DFT results

crystal & symmetry & system & observed & theory & remark & calculated energy band gap [eV] \\
\hline
BeSiAs2 & Amm2 & - & - & hybrid DFT (HSE06) & - & 0.57 \\
VSe (vanadium(II) selenide) & P63/mmc & biaxially strained by +2.4% in the (10-10) plane & - & hybrid DFT (HSE06) & not the ground state & 1.47 \\
α-V2O5 & Pmmn & +2.25% shear strain between [010] and [001] & unstrained V2O5 (orthorhombic alpha-V2O5, Pmmn): optical gap 2.47 eV (powder, UV-Vis absorption) & WC & - & 1.65 \\
Ti4Al2CN & P-31m & at 15 GPa & - & DFT (r2SCAN) & - & 0.00 \\